First-principles data

In₂Ga₂GeO₈ in C2/m, #12 (-1% (001) biaxial strain) was studied in PBEsol, where its strain-induced change in total energy equals 2.269 meV per atom and its average of the two in-plane principal stresses (tension taken as positive) equals -2.652 GPa.

Within PET-OMAD-S (machine-learned potential), NbMo in Cmmm, #65 is found to have a ΔE relative to Imm2 of 20.54 meV per atom.

Within HSE06, Sn₂TiO₄ in P4₂/mbc, #135 (+1.5% [110] uniaxial strain) is found to have a calculated direct band gap of 2.046 eV. Experimentally, Sn2TiO4 (P42/mbc) has an optical gap of 1.5 eV (roughly, the onset of the photovoltage, at an unstated temperature, by surface photovoltage spectroscopy, on a powder).

NaNCO in Cmcm (at 8 GPa) was studied in r2SCAN+D3(BJ), where its volume per atom equals 11.5 A^3/atom.